DFT results

Crystal; Symmetry; Case; Method; Calculated band gap [eV]; expt.
ordered Sn₀.₅Ge₀.₅Se₀.₂₅S₀.₂₅Te₀.₅; Pm; -; hybrid DFT (HSE06); 0.59; -
Zn3Hg2S4Te; Imm2; -; hybrid DFT (HSE06); 0.64; -
IrRhSi₂; P2₁/m; (010)-plane biaxial strain: +0.5%; DFT-PBEsol; 0.00; -
Nb₃Co₂RuSi₃; P3m1; -; MS1; 0.00; -
ScCuS₂; R3̄m; -; GLLB-SC; 2.87; ScCuS2 (P3m1): band gap 2.05 eV (powder, diffuse reflection spectroscopy)
IrCo₃; Imm2; (001)-plane biaxial strain: -1.6%; DFT (r2SCAN); 0.00; -
BaAu₂SnTe₃Se; P1; -; HISS; 1.49; -
xenon dichloride (XeCl₂); I4/mmm; -; SG4; 3.01; -